Within PBEsol, monoclinic Cd₂SnS₃ in C2/c, #15 is found to have a shear modulus (Hill average) of 31.77 GPa, a Young's modulus (Hill average) of 83.33 GPa, a highest zone-centre vibration of the computed cell of 248.3 cm⁻¹, an energy relative to the Immm order of -9.807 meV/atom, a Poisson's ratio (Hill average) of 0.311 and a longitudinal speed of sound in a polycrystal of 4.471 km/s.
cubic Mg₂Y₆N in Fm3̄m, #225 was studied in PBEsol, where its calculated band gap equals 0.00 eV.
Within LDA, orthorhombic Ta₅Rh in Cmmm, #65 (+3% uniaxial strain along [100]) is found to have a calculated band gap of 0.00 eV.
Within PBEsol, rhombohedral Ag₂AlGaO₄ in R3̄m, #166 (remark: doubtful) is found to have a hole mass (harmonic mean over directions) of 0.714 m_e.
Within PBEsol, LiNdSe2 in R-3m is found to have a lowest optical phonon at the zone centre (negative if imaginary) of 124.1 cm⁻¹.
Within SevenNet-l3i5 (machine-learned potential), Ru3Pt in Imm2 (+1.5% shear strain between [100] and [010]) is found to have an energy relative to the unstrained cell of 0.697 meV/atom and a shear stress of 1.034 GPa.
Within vdW-DF3-opt2, NiAs-type palladium antimonide is found to have a volume of 20.8 Å³ per atom. In experiments on it, the volume is 20.10 Å³/atom (diffraction).
Within PBEsol, Ta8Nb2Pt in C2/m is found to have a density of states within about 0.4 eV of the Fermi level of 0.911 states/eV per atom.
triclinic C₂₀H₁₆Br₂ in P1̄, #2 (at 1.5 GPa) was studied in HSE06+D3, where its calculated band gap equals 4.07 eV.
monoclinic CoAg in P2₁/m, #11 was studied in MACE-MPA-0 (machine-learned potential) (remark: doubtful; without LO-TO splitting), where its top optical phonon equals 207 cm⁻¹.
rhombohedral K₃AuS₂ in R32, #155 was studied in SG4, where its calculated band gap equals 1.68 eV.
Within PET-OMAD-S (machine-learned potential), Zr4Li in C2/m is found to have a bulk modulus of 78 GPa.
Within rev-vdW-DF2, hexagonal ZnPbTi₄N₂ in P6̄m2, #187 is found to have a density of states within about 0.2 eV of the Fermi level of 0.623 states/eV per atom.
cubic WGaCl₆ in F4̄3m, #216 was studied in r2SCAN, where its volume equals 28.1 Å³ per atom.
tetragonal MoCoPt₂ in P4/mmm, #123 was studied in EAM (force field), where its volume equals 14.2 Å³ per atom.
Ruddlesden-Popper strontium orthotitanate (+1.5% shear strain between [110] and [001]) was studied in SOGGA11, where its energy relative to the unstrained cell equals 0.616 meV/atom and its shear stress equals 0.904 GPa.